First-principles data

When orthorhombic chromium dichloride in Pnnm is calculated with r2SCAN+U (remark: in its own antiferromagnetic order), the magnetic moment is 0.00 Bohr magnetons per atom. When pseudobrookite-type magnesium dititanate is calculated with HSEsol, the aggregate shear modulus is 83.8 GPa, the polycrystalline Young's modulus E is 219 GPa, the orientation-averaged Poisson's ratio is 0.308, the elastic stiffness c11 is 352 GPa, the elastic stiffness c12 is 167 GPa and the elastic stiffness c13 is 119 GPa. Experiment gives it a Young's modulus of 241 GPa (polycrystal). When Ca4PrO(BO3)3 in Cm is calculated with hybrid DFT (HSE06) (remark: 4f levels left out), the calculated band-gap energy is 6.03 eV. When orthorhombic ferrous orthotitanate in Imma is calculated with DFT (LDA), the lattice parameter a is 5.658 angstrom, the lattice constant b is 5.928 angstrom and the c-axis lattice parameter is 8.234 angstrom. We ran r2SCAN+rVV10 on marcasite-type iron diselenide and found that its spin moment at the Fe site is 0.00 μ_B. We ran BLYP on SiB6 in Pm-3m and found that its formation energy is 0.40 eV per atom. In experiments on SiB6 (phase not stated), the formation enthalpy is -0.173 eV/atom. We ran SCAN on β-strontium carbodiimide in R3̄m and found that its cell volume per atom is 16.9 A^3/atom. In experiments on SrCN2 (R-3m), the volume is 17.12 Å³/atom (293 K, diffraction). When monoclinic gold monoselenide in C2/m is calculated with rVV10, the cell volume per atom is 24.4 A^3/atom. In experiments on it, the volume is 23.02 Å³/atom (diffraction). We ran LAK on perovskite potassium zinc trifluoride and found that its bulk modulus B0 is 88 GPa. When it is measured, the bulk modulus is 79.97 GPa (cubic perovskite, 295 K, adiabatic, from single-crystal elastic constants, ultrasonic pulse). When NaTl-type InLi is calculated with BEEF-vdW, the cell volume per atom is 21.0 A^3/atom. Measurements on it find a volume of 19.53 Å³/atom (diffraction). When orthorhombic zirconium(III) iodide in Pmmn is calculated with DFT (r2SCAN), the cell volume per atom is 41.7 A^3/atom. Measurements on ZrI3 (P63/mcm) find a volume of 37.78 Å³/atom (diffraction). When BaGa2Ge2O8 in P21/c is calculated with DFT (r2SCAN), the cell volume per atom is 15.8 A^3/atom. In the lab, it shows a volume of 15.61 Å³/atom (diffraction).